1. cubic KZnF3, ε_[001] = -2.25%, uniaxial: PET-OMat-S (machine-learned potential) volume per atom 14 Å3/atom; vs measured: unstrained KZnF3 (Pm-3m): volume = 13.29 Å³/atom (diffraction)
2. ZrTa3Si4 in Pm: PET-MAD-S 1.6 (machine-learned potential) volume per atom 16 Å3/atom
3. NdNi2Ge2 in I4/mmm: PET-OMat-S (machine-learned potential) volume per atom 17 Å3/atom
4. Ba2SiGeF12 in C2/m: PET-MAD-S 1.6 (machine-learned potential) formation enthalpy -3.6 eV per atom
5. half-Heusler NiMnSb in F-43m: r2SCAN net magnetization 1.3 μB/atom; vs measured: net moment = 1.34 μB/atom (at 5 K, by SQUID magnetometry, on a polycrystal of several large grains)
6. InGa3As4 in P-43m: RPBE (remark: doubtful) shear modulus (VRH average) 27.77 GPa, Young's modulus (Voigt–Reuss–Hill average) 70.59 GPa, C11 78.58 GPa, C12 37.86 GPa, C44 34.18 GPa, isotropic Poisson ratio (VRH) 0.271
7. CdZnS2 in Cm, -0.5% uniaxial strain along [001]: PBEsol lattice constant a 13.09 Å, unit cell dimension b 3.934 Å, unit cell dimension c 6.845 Å, theoretical density 4.627 g/cm^3, ⟨d_NN⟩ 2.368 Å, minimum first-shell distance around S 2.312 Å
8. Co in Im-3m: PBE volume per atom 11 Å3/atom; vs measured: Co (Fm-3m): volume = 11.13 Å³/atom (291 K, diffraction)